First-principles data

Mn4Sc4Si3Ge (Pm, no. 6) by GGA-PBEsol => formation energy per atom -0.62 eV atom⁻¹
RhCoCr4 (F-43m, no. 216), superlattice with 1/1 periodicity by PET-OMat-S (machine-learned potential) => atomic volume 12.0 Å^3/atom
ScAgS2 (I-42d, no. 122) by rVV10 => atomic volume 24.6 Å^3/atom
Y4AgAuMg2 (P4/mmm), 1 + 1 superlattice by HSE => calculated energy band gap 0.00 eV
Ni2YSiGe (Pma2, no. 28), superlattice with 2/2 periodicity by GGA-PBEsol => Debye temperature derived from elastic moduli 420.0 K
3R-niobium diselenide by r²SCAN+D3(BJ) => cell length a 3.458 Å, lattice parameter c 19.15 Å, density 6.299 g/cm3, mean distance to the closest neighbouring atom 2.597 Å, average distance between Se and its 3 nearest neighbours 2.598 Å [experimental value: a = 3.45 Å (3R); NbSe2 (hexagonal, P63/mmc): density = 6.3 g/cm³ (298 K)]
Cu3CoCd4 (P4/mmm, no. 123) by PET-OMat-S (machine-learned potential) => Hill-averaged shear modulus GH 25.39 GPa, Young's modulus (Voigt–Reuss–Hill average) 69.59 GPa, elastic constant C11 146.8 GPa, elastic constant C12 33.51 GPa, elastic constant C13 87.06 GPa, elastic constant C33 96.68 GPa
NbTaCSe2, isolated sheet, bilayer, 180° twist, Se on top of C by r²SCAN+D3(BJ) (remark: doubtful) => electron work function 5.15 eV
GaFeMn2 (P4/mmm, no. 123) by PET-OMat-S (machine-learned potential) (remark: doubtful: it relaxed to a cell whose proportions differ from the given one's by over 8%) => Hill-averaged shear modulus GH 68.28 GPa, Young's modulus (Voigt–Reuss–Hill average) 175.9 GPa, elastic constant C11 186.6 GPa, elastic constant C12 103.1 GPa, elastic constant C13 124.6 GPa, elastic constant C33 165.5 GPa
WTi (Pm-3m, no. 221) by WC => formation energy per atom 0.07 eV atom⁻¹
ZrHfPb2O6 (Amm2, no. 38), superlattice with 1/1 periodicity by r²SCAN => formation energy per atom -2.81 eV atom⁻¹
wurtzite gallium arsenide (P63mc, no. 186) by HSE => density 5.236 g/cm3, mean distance to the closest neighbouring atom 2.458 Å, cell length a 4.007 Å, lattice parameter c 6.600 Å, average distance between As and its 4 nearest neighbours 2.461 Å [experimental value: a = 3.989, c = 6.564 Å (powder); GaAs (zincblende, F-43m): density = 5.316 g/cm³ (300 K)]